Computed values

With HSE06, we obtain for baddeleyite titanium dioxide a computed band gap of 3.93 eV. When TiO2 (anatase, I41/amd) is measured, the band gap is 3.2 eV.
With HSE06, we obtain for AsCa₄CsP₂ (P4/mmm) a computed band gap of 1.29 eV.
With optPBE-vdW, we obtain for Ga₂SeTe₂ (R3̄m) (lattice fixed to that of Sb₂SeTe₂) a computed band gap of 0.00 eV. Experiment gives unstrained Ga2SeTe2 (defect zincblende with ordered vacancy planes, F-43m) a band gap of 1.22 eV (optical transmission and reflectance).
With HSE06, we obtain for intermetallic Co₂Al₃ (P3̄m1) a computed band gap of 0.00 eV.
With r²SCAN-L, we obtain for Cr2Ta2C3 (C2/m) a computed band gap of 0.00 eV.
Calculations on Ca4TeSIBr (P2/m) with r²SCAN+D3(BJ)-ATM+SOC yield a computed band gap of 0.00 eV.
With HSE06, we obtain for barium strontium silver antimonide (BaSr₃Ag₄Sb₄) (C2/m) a computed band gap of 0.49 eV.
Calculations on indium gallium phosphide (InGaP₂) (R3m) with HSE06 yield a computed band gap of 1.59 eV. Measurements on Ga0.5In0.5P (alloy, F-43m) find a band gap of 1.92 eV (298 K, totally disordered alloy, near 1:1 Ga:In).
With HSE06, we obtain for niobium iron arsenide (NbFeAs) (F4̄3m) a computed band gap of 1.38 eV.
With HSE06, we obtain for Hg₈SeTe₇ (P3m1) a computed band gap of 0.00 eV.
Calculations on FeNi2S4 (C2/m) with HSE06 (remark: doubtful) yield a computed band gap of 0.00 eV.
Calculations on magnesium cadmium oxide (Mg₅CdO₆) (P4/mmm) with revTPSS yield a computed band gap of 1.43 eV.
Calculations on V4CuGa (Cmmm) with r2SCAN yield a computed band gap of 0.00 eV.
With HSE06, we obtain for gold gallium tin sulfide (AuGaSnS₄) (I4̄) (lattice fixed to that of AgGaSnS₄) a computed band gap of 1.83 eV.
With r²SCAN+D3(BJ), we obtain for GaIn₃Se₃Te (Pm) a computed band gap of 1.20 eV.
Calculations on GeIn₄S₃ (I4/mmm) (+2% uniaxial deformation along [100]) with LDA yield a computed band gap of 0.00 eV.
Calculations on AsO₄Sb (I4₁/a) with HSE06@PBE yield a computed band gap of 3.16 eV.
With MS0, we obtain for RbGaGeBr6 (P312) (on the lattice of RbScGeBr6) a computed band gap of 2.36 eV.
Calculations on lithium copper bismuth sulfide (LiCu₂BiS₄) (I4̄2m) with HSE06 (remark: doubtful) yield a computed band gap of 0.25 eV.
Calculations on strontium lanthanum niobium oxide (Sr₂LaNbO₆) (C2/m) with HISS yield a computed band gap of 5.40 eV.
With HSE06, we obtain for lanthanum gold selenide (LaAuSe₂) (Pnnm) a computed band gap of 2.31 eV.
Calculations on barium magnesium silicide (BaMg₂Si₂) (I4/mmm) with PBEsol yield a computed band gap of 0.00 eV.
With r²SCAN-L, we obtain for intermetallic Zr₃RhPd₂Al₃ (P6̄2m) a computed band gap of 0.00 eV.
With HSE06+D3(BJ), we obtain for S₃SeSnTi (Pm) (remark: doubtful) a computed band gap of 0.30 eV.
With HSE06, we obtain for Cu₂HgSSeSiTe₂ (Cm) a computed band gap of 1.10 eV.
Calculations on As₂Cl₂Hg₃ (P1̄) with QSGW yield a computed band gap of 1.77 eV.
With HSE06, we obtain for Ge₂I₆Sr (C2/m) a computed band gap of 2.94 eV.
Calculations on Mo₂NbSe₂Te₄ (P3m1) (at 3 GPa) with r²SCAN+rVV10 yield a computed band gap of 0.00 eV.
Calculations on chromium nitride (I4/mmm) with r2SCAN yield a computed band gap of 0.00 eV.
With HSE06, we obtain for CaC2-type strontium carbide (+2.4% biaxial (110) strain at constant perpendicular cell length) a computed band gap of 3.09 eV.
Calculations on Br₅Fr₂NbSe (I4mm) with PBEsol yield a computed band gap of 1.22 eV.
Calculations on α-bismuth oxide (biaxially strained by +0.8% in the (001) plane) with HSE06 yield a computed band gap of 3.38 eV. As measured, unstrained Bi2O3 (α, monoclinic, P21/c) has a band gap of 2.8 eV.